Calculations on InAuTi in F-43m with r²SCAN yield a volume of 20.7 Å³/atom.
With mBEEF, we obtain for Ta3AsP2 in P-6m2 a volume of 15.8 Å³/atom.
With AM05, we obtain for Ta2C in R-3m a volume of 13.7 Å³/atom. In experiments on Ta2C (P-3m1), the volume is 13.77 Å³/atom (293 K, diffraction).
Calculations on MoWTiTa in P4mm with GGA-PBEsol yield a volume of 16.0 Å³/atom.